Simulation summary

DSH run on ordered Rb2PdAs0.5P1.5 in #6 finished: theoretical electronic band gap = 2.04 eV
HSE06 run on Li2Pb2Se3 in #12 finished: theoretical electronic band gap = 1.25 eV
PBE0-1/3 run on BiSbO3 in #33, uniaxial strain ε = +1.5% along [100] finished: theoretical electronic band gap = 4.67 eV
OFR2 run on CdZn3S4 in R3m, at 6 GPa finished: theoretical electronic band gap = 1.87 eV [expt.: Cd0.25Zn0.75S (alloy, P63mc): band gap 3.2 eV (film, optical absorption)]